Simulation summary

Compound & Symmetry & Case & Functional & Remark & Result & experiment \\
\hline
Al4GaAs5 & R3m & +3.6% biaxial strain in the (0001) plane & PBE & - & E(ε) − E(0) 26.50 meV per atom; mean in-plane stress σ_∥ (positive = tensile) 4.741 GPa & - \\
HfO2 & P42/nmc & - & PBE & - & mean atomic volume 11.4 Å³ per atom & HfO2 (P21/c): volume = 11.53 Å³/atom (diffraction) \\
LuCdKH6 & P3m1 & - & optB86b-vdW & - & m_e* 0.39 m0 & - \\
Al4P2AsSb & Pmm2 & -3% biaxial strain in the (010) plane & GFN1-xTB (tight binding) & - & frequency of the lowest Γ-point optical mode (negative values denote imaginary frequencies) -39.04 cm^-1 & - \\
dhcp aluminium & - & +3% biaxial strain in the (0001) plane & PBE & - & mean atomic volume 17.0 Å³ per atom & unstrained Al (Fm-3m): volume = 16.41 Å³/atom (diffraction) \\
W2FeKO8 & P-3m1 & - & PBE+U & - & computed band gap on the k-point mesh, which may exceed the true gap (0 if below 0.1 eV) 2.78 eV & - \\
yttrium orthotantalate & I-4m2 & +2.4% biaxial strain in the (001) plane, other dimensions held & r2SCAN & doubtful & E(ε) − E(0) 21.30 meV per atom & - \\
zinc-blende gallium monoarsenide & F-43m & +2% uniaxial strain along [111] & PBEsol & - & E(ε) − E(0) 3.432 meV per atom; uniaxial stress (tension positive) 2.541 GPa & - \\
NbZrSi2 & P2_1/m & - & PET-OMat-S (machine-learned potential) & - & formation energy per atom -0.76 eV/atom & - \\
MgAgP & Pnma & - & MACE-MPA-0 (machine-learned potential) & - & arithmetic mean of the Voigt and Reuss shear moduli 18.02 GPa; Hill Young's modulus E_H 50.16 GPa; Hill-averaged Poisson ratio 0.392; v_L (polycrystal) 4.456 km/s; transverse elastic wave velocity in the polycrystal 1.881 km/s; Debye temperature (elastic) 242.9 K & - \\
Sn2CGe & P-4m2 & at 1.5 GPa & r2SCAN & without LO-TO splitting & highest phonon wavenumber at q = 0 (without LO–TO splitting) 489 cm^-1 & - \\
Mg3Ag2CuY3 & Amm2 & - & PET-OMAD-S (machine-learned potential) & - & frequency of the lowest Γ-point optical mode (negative values denote imaginary frequencies) 50.60 cm^-1 & - \\